At the DFT-PBEsol level, silver lithium oxide (AgLi$_7$O$_4$) [Cm] (in the NaLi$_7$O$_4$ lattice) (remark: doubtful) shows a hole mass (harmonic mean over directions) of 3.825 m_e.
According to DFT-r2SCAN, AgVO3 [Fd-3m] has a calculated smallest direct gap of 1.298 eV.
According to DFT-PBEsol, ZrTa3Si4 [Pmmm] has a density of states within about 0.2 eV of the Fermi level of 0.389 states/eV per atom.
According to DFT (LDA), InSbSe$_3$ [R3m] (remark: doubtful: the gap is so narrow that the bands may be inverted) has a hole mass (harmonic mean over directions) of 0.302 m_e.
According to vdW-DF-cx, SnO$_2$ (tin dioxide) [I4/m] (under uniaxial strain of -0.8% in the [001] direction) has a mean electron mass of 0.29 m_e. As measured, unstrained SnO2 (P42/mnm) has an electron mass of 0.3 m_e (density-of-states).
At the DFT (LDA) level, a sheet of Si3H (-1% biaxial strain in its plane) shows an energy relative to the unstrained cell of 2.452 meV/atom and a mean in-plane stress, positive in tension of -2.296 N/m.
At the SevenNet-l3i5 (machine-learned potential) level, CdGa$_2$GeN$_4$ [I$\bar{4}$] shows a volume of 12.6 Å³/atom.
According to DFT-PBEsol, CsSnCl2Br [P4/mmm] has a calculated band gap of 0.31 eV. Experimentally, CsSnCl2Br (alloy, Pm-3m) has a band gap of 2.42 eV (diffuse reflectance).
At the DFT-PBEsol level, the Pt-In-Ga compound PtInGa [F$\bar{4}$3m] shows a volume of 19.6 Å³/atom.
At the DFT-PBE level, SiC (silicon carbide) [P3m1] (-0.75% (0001) biaxial strain) shows a lattice constant a of 3.071 Å, a lattice constant c of 12.68 Å, a density of 3.215 g/cm³, a mean distance to the nearest neighbour of 1.884 Å, a shortest distance from Si to its first shell of neighbours of 1.883 Å and a longest distance from Si to its first shell of neighbours of 1.902 Å. As measured, unstrained SiC (α, P63mc) has a density of 3.2 g/cm³ (ceramic, sintered).
At the DFT-PBEsol level, PbBiO2Cl [Cmcm] (-3% biaxial strain in the (100) plane) shows a lattice constant a of 5.699 Å, a lattice constant b of 11.88 Å, a lattice constant c of 5.401 Å, a density of 8.785 g/cm³, a mean distance to the nearest neighbour of 2.443 Å and a shortest distance from Cl to its first shell of neighbours of 3.157 Å. As measured, PbBiO2Cl (Cmcm) has a = 5.627, b = 12.425, c = 5.575 Å (diffraction, on the paper's own axes). As measured, unstrained PbBiO2Cl (perite, Cmcm) has a density of 8.16 g/cm³.
According to DFT (LDA), Rb6GaAlO6 [Cm] (remark: doubtful: it includes the strain energy of another functional's geometry) has an energy of formation of -1.99 eV/atom.